Crystal & Symmetry & Functional & Remark & Result & lab value \\
\hline
Rb3Au7 & Cmmm & r2SCAN+rVV10 & - & net magnetic moment 0.00 μB per atom & - \\
La4Yb & R-3m & DFT (LDA) & - & volume 31.6 Å³ per atom & - \\
ZrSeS & P3m1 & DFT-r2SCAN & - & volume 25.4 Å³ per atom & - \\
cadmium metaarsenate & P-31m & DFT-r2SCAN & - & calculated Kane energy of the transition across the least direct gap 0.73 eV & - \\
spinel sodium tungstate & - & r2SCAN, of the electrons alone, at long wavelengths & - & refractive index 1.653; birefringence 0.000 & refractive index = 1.679 (powder, at 589 nm, grain immersion) \\
Li2Dy3O(BO3)3 & P1 & DFT-r2SCAN & without LO-TO splitting & highest zone-center phonon frequency 1421 cm⁻¹ & - \\
kyawthuite (BiSbO4) & C2/c & r2SCAN, of the electrons alone, at long wavelengths & - & refractive index 2.225; birefringence 0.112 & - \\
CoRuAl2 & Fm-3m & DFT-r2SCAN & - & density 7.17 g/cm³; energy above competing phases -14 meV/atom; cohesive energy 5.19 eV/atom; states at Fermi level 0.28 per eV per atom & - \\